First-principles data

| Compound | Symmetry | Case | measured | Method | Remark | Result |
|---|---|---|---|---|---|---|
| ordered Cd0.125Zn0.875S0.75Se0.25 | P3m1, trigonal | - | - | PET-OMAD-S (machine-learned potential) | - | B0 70 GPa |
| Co5Ni | P4/mmm, tetragonal | with the lattice vectors of Rh5Ni | - | PBEsol | - | ⟨dNN⟩ 2.610 Å; average Co-site bond length (12 nearest neighbors) 2.636 Å |
| AlIr3Pb2 | P4/mmm, tetragonal | - | - | PET-OMAD-S (machine-learned potential) | - | E_f 0.10 eV atom⁻¹ |
| Ag3Ba4CuMg4 | I4mm, tetragonal | - | - | rVV10 | doubtful: it includes the strain energy of another functional's geometry | E_f -0.19 eV atom⁻¹ |
| BN | R3m | - | BN (cubic): electronic permittivity = 4.5 (polycrystal, 298 K, hot-pressed compact of crystallites, infrared reflectivity oscillator analysis); BN (hexagonal layered (hBN), P63/mmc): size of the birefringence = 0.9 (single crystal, at 250 nm, optically negative, imaging spectroscopic ellipsometry); BN (zinc blende, F-43m): refractive index = 2.1 (300 K, infrared) | r2SCAN | - | lowest q = 0 optical phonon frequency ν_opt (minus sign if imaginary) 294.9 cm-1; average ε∞ 4.470; direction-averaged n(0) 2.114; extraordinary minus ordinary refractive index 0.018 |
| Li2NaS7Se2 | Imm2, orthorhombic | - | - | PBEsol | - | E_f -0.44 eV atom⁻¹ |
| FePdPtTa | I-4m2, tetragonal | biaxially strained by -2% in the (001) plane | - | r2SCAN | without LO-TO splitting | highest optical phonon frequency at Γ 187 cm-1 |
| ordered Cd0.8Mg0.2Te | Imm2, orthorhombic | - | - | PET-MAD-S 1.6 (machine-learned potential) | - | B0 37 GPa |
| Ni2Ta | Fd-3m, cubic | - | - | r2SCAN | - | mass per unit volume 13.10 g/cm³; ⟨dNN⟩ 2.510 Å; lattice constant a 6.714 Å; average Ta-site bond length (16 nearest neighbors) 2.814 Å |
| SrIrCuZn | R3m | - | - | PET-MAD-S 1.6 (machine-learned potential) | - | lowest q = 0 optical phonon frequency ν_opt (minus sign if imaginary) 64.87 cm-1 |
| Al2C4Ta3Ti3 | P-3m1, trigonal | - | - | PET-MAD-S 1.6 (machine-learned potential) | - | B0 168 GPa |
| AlBiO6Zn2 | R3, rhombohedral | - | - | r2SCAN | - | calculated minimum direct energy gap 1.207 eV |
| zircon scandium vanadate | - | pressurized to 6 GPa | ScVO4 (I41/amd) at ambient pressure: a = 6.8, c = 6.153 Å (powder X-ray diffraction), density = 3600 kg/m³, or 3.6 g/cm³ | HSE06 | - | lattice constant a 6.690 Å; cell length c 6.045 Å; mass per unit volume 3.925 g/cm³; ⟨dNN⟩ 1.751 Å; minimum first-shell coordination distance d_min of Sc 2.098 Å; d_max from Sc to its first coordination shell 2.337 Å |
| IrZr2 | I4/mmm, tetragonal | - | - | optPBE-vdW | - | density of states within about 0.2 eV of the Fermi energy 0.732 states/eV per atom; mean Fermi velocity ⟨vF⟩ 3.866 10⁵ m/s |
| ordered AlP0.25As0.75 | P-4m2, tetragonal | biaxially strained by +1% in the (001) plane | - | WC | - | calculated minimum direct energy gap 1.254 eV |
| PSnSr4 | P4/mmm, tetragonal | - | - | r2SCAN | - | ρ0λ along c 32.79 10⁻¹⁶ Ω m² |